Calculated properties

Q: What does PBEsol give for inverse perovskite Ba₃PbO?
A: The average volume per atom is 32 Å3/atom.
Experiment gives it a volume of 32.54 Å³/atom (diffraction).

Task: estimate the HSE06 result for rhombohedral InGa₅Sb₆ (No. 146).
Answer: calculated widest band gap in the vicinity of the Fermi level 0.533 eV and calculated gap between the highest occupied and lowest unoccupied levels 0.533 eV

Task: estimate the r²SCAN+SOC result for the monoclinic CaYAgS₃(100) surface (No. 11) (t_film = 14.6 Å).
Answer: calculated smallest direct gap 1.250 eV

Task: estimate the BEEF-vdW result for the tetragonal TaPt₈(110) surface (No. 139) (t_film = 17.7 Å).
Answer: work function φ 5.5 eV

Task: estimate the v2-sregTM result for the tetragonal Sc₅Al₃(110) surface (No. 123) (t_film = 11.0 Å).
Answer: work function φ 3.5 eV

Q: What does HSE06+D3(BJ) give for a free-standing 2D crystal of monoclinic PtTa₂S₆ (No. 12) (2-layer slab)?
A: The density of states N(E) averaged over approximately EF ± 0.2 eV is 0.067 states/eV per atom.

Task: estimate the PBEsol+D3(BJ)+SOC result for hexagonal Te₂Se (No. 186) (remark: doubtful: the gap is so narrow that the bands may be crossed or inverted).
Answer: calculated band gap Eg 0.1 eV

Q: What does r2SCAN give for Ir2AuTe4 (Fd-3m)?
A: The a is 11.25 Å.

Q: What does PBEsol give for the cubic TiFeCoGa(110) surface (No. 216) (t_film = 4.1 Å)?
A: The magnetic moment per atom is 0.3 μ_B/atom.

Task: estimate the LDA+U result for the cubic YFeF₆(110) surface (No. 225) (t_film = 8.7 Å).
Answer: calculated band gap Eg 0.0 eV

Q: What does r2SCAN give for the tetragonal CaRh₂GeP(100) surface (No. 107) (t_film = 8.0 Å)?
A: The specific surface energy is 1.4 J/m2.

Q: What does MS1 give for the monoclinic InGaTe₃(100) surface (No. 5) (t_film = 19.1 Å) (remark: doubtful: the cell's symmetry or starting geometry may have kept it from a lower structure)?
A: The calculated band gap Eg is 0.8 eV.